First-principles data

Within r²SCAN+D3(BJ), Ba2SrWO6 in C2/m, no. 12 is found to have a static dielectric constant of 23.8.
Bi2VSbO8 in I-4, no. 82 was studied in r²SCAN+D3(BJ), where its static dielectric constant equals 43.7.
Within PBEsol, Mg2CdZnO4 in I-42m, no. 121 ((001) plane strained biaxially by +2.4%, remaining dimensions unchanged) (remark: doubtful) is found to have a static dielectric constant of 8.8.
Within r²SCAN, RbCsNa2SeS in Imm2, no. 44 is found to have a static dielectric constant of 8.6.
Rb2CdF4 in I4/mmm was studied in PBEsol, where its static dielectric constant equals 16.7.
In the lab, HfSe2 (CdI2 type, P-3m1) shows a static permittivity of 38.2 (in the basal plane, 298 K, from oscillator fit to reflectance, infrared reflectance). HfSe2 in I-42d was studied in PBEsol, where its static dielectric constant equals 8.3.
As measured, unstrained C (Fd-3m) has a static permittivity of 5.7 (roughly). cubic diamond (C) (under biaxial strain of -3% in the (110) plane) was studied in r²SCAN, where its static dielectric constant equals 5.7.
α-Mg2C3 was studied in r²SCAN+D3(BJ)-ATM, where its static dielectric constant equals 10.0.
When unstrained Mg2V2O7 (P-1) is measured, the static permittivity is 10.5 (polycrystal, microwave dielectric measurement). Mg2V2O7 in P-1 (-0.8% uniaxial strain along [100]) was studied in r²SCAN, where its static dielectric constant equals 11.8.
Within r²SCAN, KYSeS in C2/m, no. 12 is found to have a static dielectric constant of 11.4.
Within PBEsol, CuGaC4N4 in P-43m, no. 215 is found to have a static dielectric constant of 3.4.
AuSiAs in R3m, no. 160 (under uniaxial strain of +3% in the [11-20] direction) was studied in r²SCAN, where its static dielectric constant equals 11.6.